First-principles data

| compound | symmetry | system | observed | functional | remark | result |
|---|---|---|---|---|---|---|
| In | Fm-3m | - | - | PBEsol+D3(BJ) | doubtful: the k-mesh, or the interpolation on it, may be too coarse | DOS near E$_{F}$ (about ±0.2 eV) 0.417 states/eV per atom; avg. Fermi velocity v$_{F}$ 15.46 10⁵ m/s |
| CSi$_{3}$ | R3m | - | - | GGA-PBE | - | DOS near E$_{F}$ (about ±0.2 eV) 0.229 states/eV per atom; avg. Fermi velocity v$_{F}$ 8.125 10⁵ m/s |
| MnCdO2 | P4/mmm | - | - | GGA-PBE | not the ground state | DOS near E$_{F}$ (about ±0.2 eV) 0.106 states/eV per atom; DOS spin polarization near E$_{F}$ 85.75 %; maximum local spin moment 4.489 μB |
| C$_{2}$GaMn$_{6}$Sn | P4/mmm | - | - | rSCAN | - | DOS near E$_{F}$ (about ±0.2 eV) 0.721 states/eV per atom; DOS spin polarization near E$_{F}$ -35.26 %; maximum local spin moment 2.838 μB |
| Ni2Ge | P63/mmc | - | - | LAK | - | DOS near E$_{F}$ (about ±0.2 eV) 0.562 states/eV per atom |
| AlB$_{2}$Fe$_{2}$ | Cmmm | - | ordered moment 1.22 μB (for Fe, 5 K, SQUID saturation magnetization per Fe atom) | revPBE | - | DOS near E$_{F}$ (about ±0.2 eV) 0.310 states/eV per atom; DOS spin polarization near E$_{F}$ 4.11 %; maximum local spin moment 1.390 μB |
| C$_{2}$Si$_{3}$Sn | P3m1 | (0001) in-plane biaxial strain of +2.4% | - | GGA-PBEsol | - | DOS near E$_{F}$ (about ±0.2 eV) 0.065 states/eV per atom |
| Li$_{2}$Y | Fd$\bar{3}$m | - | - | r2SCAN meta-GGA | - | DOS near E$_{F}$ (about ±0.2 eV) 0.874 states/eV per atom |
| Au$_{3}$Co$_{3}$Ru$_{2}$ | P4mm | - | - | GGA-PBEsol | - | DOS near E$_{F}$ (about ±0.2 eV) 1.187 states/eV per atom; DOS spin polarization near E$_{F}$ -30.02 %; maximum local spin moment 1.745 μB |
| CoFePdRh | Pmmm | - | - | GGA-PBE | - | DOS near E$_{F}$ (about ±0.2 eV) 1.036 states/eV per atom; avg. Fermi velocity v$_{F}$ 3.166 10⁵ m/s; DOS spin polarization near E$_{F}$ -25.30 %; maximum local spin moment 2.885 μB |
| AuMg$_{3}$ | P6$_{3}$/mmc | (0001) in-plane biaxial strain of +0.8% | - | GGA-PBE | - | DOS near E$_{F}$ (about ±0.2 eV) 0.315 states/eV per atom; energy relative to the unstrained structure 1.167 meV per atom; avg. in-plane stress (+ = tension) 1.116 GPa |
| NbO$_{6}$RuSr$_{2}$ | I4/m | (001) in-plane biaxial strain of -0.8% | - | GGA-PBE | - | DOS near E$_{F}$ (about ±0.2 eV) 0.315 states/eV per atom; DOS spin polarization near E$_{F}$ -83.15 %; maximum local spin moment 0.794 μB |
| WMoN2 | Pmc21 | - | - | rSCAN | - | DOS near E$_{F}$ (about ±0.2 eV) 0.354 states/eV per atom |
| L12 Ag3Au | Pm-3m | - | - | WC | - | DOS near E$_{F}$ (about ±0.2 eV) 0.256 states/eV per atom; shear modulus (VRH average) 35.38 GPa; isotropic Young's modulus in the Voigt–Reuss–Hill (VRH) scheme 97.39 GPa; elastic stiffness coefficient c$_{11}$ 152.6 GPa; elastic stiffness coefficient c$_{12}$ 120.6 GPa; elastic stiffness coefficient c$_{44}$ 59.63 GPa |
| Co$_{3}$MoRu$_{3}$Ti | P4mm | - | - | r2SCAN meta-GGA | - | DOS near E$_{F}$ (about ±0.2 eV) 1.087 states/eV per atom |
| dichromium tritelluride | R$\bar{3}$ | - | - | DFT-LDA | doubtful | DOS near E$_{F}$ (about ±0.2 eV) 0.449 states/eV per atom; DOS spin polarization near E$_{F}$ 19.79 % |